First-principles data

With r²SCAN+D4, we obtain for Bi2Sb2Te3 (R-3m) an enthalpy of formation of -0.2 eV atom⁻¹.

Calculations on ZnAl4As2Se4 (C222) with r²SCAN+rVV10 yield a net spin moment of 0.0 μB/atom.

With r²SCAN, we obtain for MgCd2MnTe4 (I-4) a bulk elastic modulus of 40 GPa.

Calculations on CuHgZnAlTe4(100) surface (I-4) with r²SCAN+rVV10 yield a specific surface energy of 0.6 J m⁻².

With HSE, we obtain for TaO2F (P3121) an enthalpy of formation of -3.2 eV atom⁻¹.

With GGA-PBEsol, we obtain for Sc5Zr5N4(10-12) surface (P-3m1) a vacuum work function of 3.4 eV.

With r²SCAN, we obtain for Ta3Sb (P4/nmm) a volume of 21 A^3/atom. In the lab, Ta3Sb (Pm-3n) shows a volume of 18.24 Å³/atom (diffraction).

With r²SCAN+rVV10, we obtain for Ni12GaTe20Cl3(001) surface (C2/m) (spin-restricted) a vacuum work function of 6.1 eV.